LaNi$_2$Zn$_3$ in P6/mmm by r2SCAN -> enthalpy of formation -0.35 eV per atom
Ag$_3$Sb in P6$_3$/mmc by PBEsol -> enthalpy of formation 0.02 eV per atom [measured: Ag3Sb (Pmm2): formation enthalpy 0.841 kJ/mol (298.15 K, solid-state galvanic cell)]
Mg3ZnSc8Se16 in R3m by r²SCAN+rVV10 -> enthalpy of formation -1.78 eV per atom
K$_2$Yb$_7$ in P$\bar{3}$m1 by r²SCAN+rVV10 -> enthalpy of formation 0.11 eV per atom